Calculations on Co$_{5}$IrMo$_{2}$ (Amm2) (+0.75% [010]/[100] shear strain) with PBEsol yield an electronic density of states near the Fermi level (within about 0.2 eV) of 0.843 states/eV per atom, a spin polarization near the Fermi level of 4.51 %, a highest spin magnetic moment among all atomic sites of 0.552 μB, an energy relative to the unstrained structure of 0.266 meV per atom and a stress in shear of 0.983 GPa. With r2SCAN+D3(BJ), we obtain for ZrSeTe (C2) an average volume per atom of 28.5 Å³ per atom. With HSE06@PBE, we obtain for Cd4SnSiO8 (P2/m) (at 4.5 GPa) a theoretical VBM–CBM gap of 2.34 eV. Calculations on AgAlSe2 (Ibam) with r2SCANh yield a theoretical lowest direct band-gap energy E$_{dir}$ of 2.886 eV. In experiments on AgAlSe2 (I-42d), the band gap is 2.55 eV. Calculations on LuInTe3 (Cmc21) with r2SCAN+D3(BJ) yield a ρ of 6.381 g/cm^3, a mean distance to the closest neighbouring atom of 2.828 angstrom, an a of 4.368 angstrom, a unit-cell edge length b of 22.31 angstrom, a lattice parameter c of 7.185 angstrom and an avg. 1NN shell distance (Te site) of 2.941 angstrom. With r²SCAN, we obtain for thallium antimony telluride (R$\bar{3}$m) an average volume per atom of 34.2 Å³ per atom. Experiment gives it a volume of 32.93 Å³/atom (diffraction). Calculations on WVTa$_{4}$ (Pmma) with HSE06 yield an electronic density of states near the Fermi level (within about 0.4 eV) of 0.974 states/eV per atom. Calculations on SnHf$_{2}$S$_{4}$Se$_{2}$ (P3m1) with SevenNet-l3i5+D3(BJ) (machine-learned potential) yield a lowest zone-center optical phonon frequency (negative if imaginary) of 21.51 1/cm.